With N12, we obtain for rhombohedral BaLa<sub>2</sub>RuO<sub>6</sub> (barium lanthanum ruthenium oxide) in #148 a largest atomic spin magnetic moment of 1.423 μB.

Calculations on NiRhF6 in P312 with HSE06 yield a largest atomic spin magnetic moment of 1.796 μB.

Calculations on perovskite yttrium orthochromite with PBEsol (remark: not the ground state) yield a largest atomic spin magnetic moment of 2.319 μB. Experimentally, it has an ordered moment of 3 μB (orthorhombic perovskite, for Cr, neutron diffraction).

Calculations on an ultrathin sheet of monoclinic MnRhCl<sub>6</sub> (manganese rhodium chloride) in #5 (thickness 1 layer) with PBEsol+SOC yield a largest atomic spin magnetic moment of 3.676 μB and a maximum on-site orbital magnetic moment (absolute value) of 0.005 μB.

Calculations on the neutral strontium vacancy (V<sub>Sr</sub>) in monoclinic Sr<sub>2</sub>IrInO<sub>6</sub> (strontium iridium indium oxide) in #12 (30-atom host supercell) with r2SCAN yield a largest atomic spin magnetic moment of 1.228 μB.

Calculations on hexagonal MgGd<sub>3</sub>AlS<sub>7</sub> (magnesium gadolinium aluminum sulfide) in #173 with N12 yield a largest atomic spin magnetic moment of 6.698 μB.

Calculations on Cr substituting for Mo (site 1 of 2) in TaW3Mo2N6 in P3m1 (25% Cr) with PBEsol (remark: doubtful: differences from other cells or methods may come from unequal k-meshes, smearings or other settings) yield a largest atomic spin magnetic moment of 1.523 μB.

Calculations on trigonal BaIrO<sub>6</sub>Sb in #149 with BLYP yield a largest atomic spin magnetic moment of 1.043 μB.

Calculations on the (11-20) facet of rhombohedral KGdTe<sub>2</sub> (potassium gadolinium telluride) in #166 (8.9 Å thick film) with HSE12 yield a largest atomic spin magnetic moment of 7.092 μB.

Calculations on an ultrathin sheet of triclinic MnTa<sub>2</sub>F<sub>12</sub> (manganese tantalum fluoride) in #2 (2-layer slab) with HSEsol yield a largest atomic spin magnetic moment of 4.448 μB.

With HISS, we obtain for monoclinic LiFeAl<sub>2</sub>O<sub>6</sub> (lithium iron aluminum oxide) in #12 (remark: not the ground state) a largest atomic spin magnetic moment of 2.959 μB.

Calculations on monoclinic FrCuCl<sub>3</sub> (francium copper chloride) in #15 with AM05+U yield a largest atomic spin magnetic moment of 0.561 μB.

Calculations on the (110) surface of TaCo2Ga in Fm-3m (6.2 Å film) with PBEsol (remark: doubtful) yield a largest atomic spin magnetic moment of 0.000 μB.

Calculations on the (001) facet of orthorhombic LaCrS<sub>3</sub> (lanthanum chromium sulfide) in #62 (6.5 Å thick film) with PBEsol yield a largest atomic spin magnetic moment of 2.773 μB.

Calculations on RhSe2O8 in C2/m with HSE06+D3(BJ) yield a largest atomic spin magnetic moment of 0.737 μB.

With HLE16, we obtain for monoclinic MnZn<sub>2</sub>O<sub>3</sub> (manganese zinc oxide) in #9 a largest atomic spin magnetic moment of 4.588 μB.

Calculations on monoclinic Na<sub>2</sub>CoSnO<sub>4</sub> (sodium cobalt tin oxide) in #10 with LDA yield a largest atomic spin magnetic moment of 2.522 μB.

Calculations on the (110) surface of HfV2O6 in C2/m (6.5 Å film) with r2SCAN yield a largest atomic spin magnetic moment of 0.862 μB.

Calculations on trigonal Ba<sub>3</sub>ZrFe<sub>2</sub>O<sub>9</sub> (barium zirconium iron oxide) in #164 with r2SCAN yield a largest atomic spin magnetic moment of 3.403 μB.

With optB88-vdW+U, we obtain for monoclinic BiIMnSe<sub>2</sub> in #12 (remark: not the ground state) a largest atomic spin magnetic moment of 4.558 μB.

Calculations on a calcium-for-potassium substitution (Ca<sub>K</sub>) in trigonal CsK<sub>2</sub>O<sub>8</sub>P<sub>2</sub>Sc in #164 (1/4 substitution) with r2SCAN+D3(BJ)-ATM yield a largest atomic spin magnetic moment of 0.428 μB.

With sX-LDA, we obtain for the (010) surface of MnSbS2Cl in Pnma (7.5 Å film) (remark: not the ground state) a largest atomic spin magnetic moment of 4.693 μB.

With N12, we obtain for tetragonal AsMnO<sub>6</sub>Sr<sub>2</sub> in #87 (remark: doubtful: the moment doesn't fit the electron count, so bands are partly filled on this k-mesh) a largest atomic spin magnetic moment of 3.359 μB.

Calculations on the (010) facet of brannerite O<sub>6</sub>Ti<sub>2</sub>U (5.6 Å thick film) with PBEsol+U+SOC yield a largest atomic spin magnetic moment of 1.536 μB and a maximum on-site orbital magnetic moment (absolute value) of 3.414 μB.

Calculations on the (001) facet of wolframite-type iron orthovanadate (4.8 Å thick film) with r2SCAN (remark: not the ground state) yield a largest atomic spin magnetic moment of 3.971 μB.

With vdW-DF-cx, we obtain for rhombohedral CrCl3 in R-3 a largest atomic spin magnetic moment of 2.950 μB. In the lab, it shows an ordered moment of 2.86 μB (single crystal, for Cr, 5.5 K, single-crystal neutron diffraction).

Calculations on the (110) surface of MnO2 in I4/m (6.9 Å film) with PBEsol (remark: not the ground state) yield a largest atomic spin magnetic moment of 2.561 μB.

With PBEsol, we obtain for the (010) facet of monoclinic Ba<sub>3</sub>IrO<sub>6</sub> (barium iridium oxide) in #12 (6.0 Å thick film) (remark: not the ground state) a largest atomic spin magnetic moment of 1.145 μB.

With PBEsol, we obtain for trigonal MnO<sub>6</sub>PbTe in #149 (remark: not the ground state) a largest atomic spin magnetic moment of 2.471 μB.

Calculations on an ultrathin sheet of monoclinic RuInI<sub>6</sub> (ruthenium indium iodide) in #5 (thickness 1 layer) with rev-vdW-DF2 yield a largest atomic spin magnetic moment of 0.696 μB.

Calculations on S substituting for O (6-fold site) in orthorhombic La2CoO4 in Cmce (1 in 16) with vdW-DF2 yield a largest atomic spin magnetic moment of 1.966 μB.

Calculations on the (100) facet of tetragonal RhPd<sub>3</sub> intermetallic in #139 (3.9 Å thick film) with LDA yield a largest atomic spin magnetic moment of 0.001 μB.